Calculated properties

1. CuInF<sub>6</sub> (#34): r2SCAN meta-GGA magnetic moment 0.0 μB per atom
2. Ca<sub>5</sub>Si<sub>2</sub>N<sub>6</sub> (#8): r2SCAN meta-GGA cell volume per atom 14 Å³ per atom [experiment: Ca5Si2N6 (C2/m): volume = 14.34 Å³/atom (293 K, diffraction)]
3. Zn(OH)<sub>2</sub>·H<sub>2</sub>O (#4): r2SCAN+rVV10 ΔE<sub>f</sub> -1.2 eV per atom
4. Mg<sub>2</sub>NiRu<sub>3</sub>Sb<sub>2</sub> (#115): r2SCAN meta-GGA ΔE<sub>f</sub> -0.2 eV per atom
5. VO (vanadium monoxide) (#38): r2SCAN+U+rVV10 largest site-resolved magnetic moment 2.12 μB, magnetisation μ<sub>0M</sub> 0.00 T, lowest energy among non-FM spin configurations, referenced to FM -471 meV per magnetic atom
6. Nb5Rh2Pt (Pmm2): GGA-PBE magnetic moment 0.0 μB per atom
7. CdIn<sub>2</sub>Te<sub>4</sub> (cadmium indium telluride) (#121): r2SCAN+rVV10 ρ 5.76 g/cc, ΔE vs. competing phases -16 meV atom⁻¹, cohesive energy 2.85 eV per atom [experiment: CdIn2Te4 (tetragonal, I-4): density = 5.88 g/cm³]
8. CaY<sub>2</sub>S<sub>4</sub> (#74): r2SCAN meta-GGA cell volume per atom 25 Å³ per atom
9. Gd<sub>6</sub>PdAl<sub>3</sub> (#71): r2SCAN meta-GGA ρ 7.05 g/cc, ΔE vs. competing phases 74 meV atom⁻¹, cohesive energy 4.31 eV per atom, Fermi-level density of states 0.79 per eV per atom
10. K2Tl2Al3F13 (P-1): r2SCAN+rVV10 shear modulus G 19 GPa, E 50 GPa
11. K<sub>3</sub>Co<sub>2</sub>F<sub>9</sub> (#164): r2SCAN meta-GGA magnetic moment 0.0 μB per atom
12. ScAl(OH)6 (Pc): r2SCAN+rVV10 ρ 2.47 g/cc, ΔE vs. competing phases 33 meV atom⁻¹, cohesive energy 4.77 eV per atom
13. K<sub>4</sub>Cu<sub>4</sub>AlF<sub>15</sub> (#6): r2SCAN meta-GGA ρ 3.77 g/cc, cohesive energy 4.11 eV per atom
14. Co2MnO4 (Imma): r2SCAN meta-GGA ΔE<sub>f</sub> -1.6 eV per atom
15. Tl2ZrSnS4 (C2/c): HSE06 hybrid DFT calculated E<sub>g</sub>^dir 1.94 eV
16. Cu2SnTe3 (Imm2): r2SCAN+rVV10 ρ 6.16 g/cc, ΔE vs. competing phases 18 meV atom⁻¹, cohesive energy 3.36 eV per atom [experiment: Cu2SnTe3 (phase not stated): density = 6.31 g/cm³ (X-ray)]
17. MnCl2 (P42/mnm), transition: Néel: r2SCAN linear response Curie-Weiss temperature from linear response -174 K, magnon velocity from linear response 8.2 km s⁻¹ [experiment: MnCl2 (R-3m): Curie-Weiss temperature = -3.3 K (by magnetisation measurements)]
18. Sr<sub>3</sub>V<sub>2</sub>P<sub>2</sub>O<sub>6</sub> (#12): r2SCAN+U ΔE<sub>f</sub> -2.4 eV per atom
19. RuVSe (#216): GGA-PBE ρ 7.67 g/cc, ΔE vs. competing phases 360 meV atom⁻¹, cohesive energy 5.03 eV per atom, Fermi-level density of states 0.68 per eV per atom
20. RbVWBr<sub>6</sub> (#156), element: W: r2SCAN+U+V mean Hubbard parameter U from r2SCAN linear-response calculations 2.39 eV, metal–ligand ⟨V⟩ (LR, r2SCAN) -0.12 eV
21. WB<sub>3</sub>P<sub>5</sub> (#186), compare: mixture: LDA against the same mixture formation energy with respect to competing phases (LDA) 40 meV atom⁻¹
22. beta-lithium phosphate (#31): HSE06 hybrid DFT calculated bandgap 8.0 eV [experiment: Li3PO4 (Pnma): optical gap = 8.16 eV (single crystal, 293 K, optical absorption edge at K = 100 cm-1)]
23. K2NiF4-type Rb2ZnF4 (I4/mmm): r2SCAN meta-GGA magnetic moment 0.0 μB per atom
24. SrPtSi (#198): GGA-PBE ρ 7.36 g/cc, ΔE vs. competing phases -215 meV atom⁻¹, cohesive energy 4.89 eV per atom, Fermi-level density of states 0.19 per eV per atom
25. Cs<sub>2</sub>LaCuBr<sub>6</sub> (#225): HSE06 hybrid DFT magnetic moment 0.0 μB per atom
26. Pd<sub>3</sub>Pb<sub>2</sub>S<sub>2</sub> (#74): r2SCAN meta-GGA ρ 8.96 g/cc, ΔE vs. competing phases 32 meV atom⁻¹, cohesive energy 3.87 eV per atom, Fermi-level density of states 0.19 per eV per atom [experiment: Pd3Pb2S2 (laflammeite, monoclinic): density = 9.41 g/cm³ (natural mineral, calculated from X-ray cell)]
27. KPd2H2 (C2/m): r2SCAN meta-GGA ΔE<sub>f</sub> -0.2 eV per atom
28. ErCu2In (Fm-3m): r2SCAN meta-GGA Er d-projected density of states at the Fermi level 0.65 per eV per Er atom
29. MnCo<sub>3</sub>N (#123): r2SCAN meta-GGA cell volume per atom 11 Å³ per atom
30. Cs<sub>4</sub>Pb<sub>4</sub>Sn<sub>5</sub> (#8): GGA-PBE magnetic moment 0.0 μB per atom
31. chalcopyrite CuAlS2 (I-42d): HSE06 with spin-orbit coupling calculated bandgap 3.2 eV [experiment: band gap = 3.5 eV (chalcopyrite, direct)]
32. LaLuPt<sub>2</sub> (#63): r2SCAN meta-GGA magnetic moment 0.0 μB per atom